Q: What does r2SCAN+rVV10 give for NdSn2Sb2 in P4/nmm?
A: The average volume per atom is 28.6 Å³ per atom.

Q: What does derived from G0W0 from HSE06 give for Br2ORb4 in I4/mmm?
A: The one-shot GW bandgap correction ΔEg on top of HSE06 is 1.27 eV.

Q: What does PBEsol+DMFT at 600 K with a fixed double counting give for CoO4Pt in P2/m (double counting: fixed, kelvin: 600)?
A: The relative DMFT spectral weight of the magnetic ions at the poorer gap edge (taken as 0 for no gap or a gap set by a wide band) is 0.0 %.

Task: estimate the r2SCAN+U result for calcium ferrate(IV) in R3.
Answer: largest atomic magnetic moment 3.90 μB, magnetic polarization J 0.79 T and FM stabilisation energy against the most favourable competing order 4 meV per magnetic atom
Experiment gives CaFeO3 (Pnma) an ordered moment of 3.5 μB (for Fe, the larger of two Fe moments, in a spiral model, at 15 K, by neutron diffraction, on a powder).